First-principles data

Q: What does DFT (r2SCAN) give for Cd replacing Zn (Cd_Zn) (site 1 of 2) in orthorhombic MgTe4Zn3 [Amm2] (5.56% Cd doping)?
A: The computed widest gap near the Fermi level is 1.759 eV and the computed gap between filled and empty levels is 1.759 eV.
In the lab, undoped MgTe4Zn3 (alloy, F-43m) shows a band gap of 2.4 eV (UV-vis-NIR transmittance).

Task: estimate the hybrid DFT (HSE06) result for Sb replacing N (Sb_N) (site 4 of 6) in monoclinic AlB2N3 [Pm] (sublattice concentration 1/36).
Answer: computed widest gap near the Fermi level 2.374 eV and computed gap between filled and empty levels 2.374 eV

Task: estimate the hybrid DFT (HSE06) result for Ge replacing Sb (Ge_Sb) (site 2 of 2) in monoclinic Al5As2Sb3 [Cm] (sublattice concentration 1/9).
Answer: computed widest gap near the Fermi level 1.071 eV and computed gap between filled and empty levels 0.000 eV

Q: What does DD-RSH-CAM give for Re replacing Cu (Re_Cu) in tetragonal BaCu2O2 [I4_1/amd] (12.5% Re doping)?
A: The computed widest gap near the Fermi level is 2.085 eV and the computed gap between filled and empty levels is 2.085 eV.

Task: estimate the hybrid DFT (HSE06) result for monoclinic NbRbS3 [Cm].
Answer: computed widest gap near the Fermi level 1.755 eV and computed gap between filled and empty levels 1.755 eV

Task: estimate the EV93 result for a neutral vacant In site (Va_In) in tetragonal AlAs4Ga2In [I-4] (supercell size: 40 atoms).
Answer: computed widest gap near the Fermi level 1.113 eV and computed gap between filled and empty levels 0.000 eV

Q: What does hybrid DFT (HSE06) give for O replacing S (O_S) (site 2 of 4) in monoclinic Cd8S4SeTe3 [Pm] (sublattice concentration 1/8)?
A: The computed widest gap near the Fermi level is 0.641 eV and the computed gap between filled and empty levels is 0.641 eV.

Task: estimate the DFT (r2SCAN) result for Co replacing P (Co_P) in orthorhombic N3PZn2 [Cmc2_1] (sublattice concentration 1/6) (remark: doubtful).
Answer: computed widest gap near the Fermi level 1.397 eV
As measured, undoped N3PZn2 (Cmc21) has a band gap of 3.8 eV (powder, 295 K, diffuse reflectance).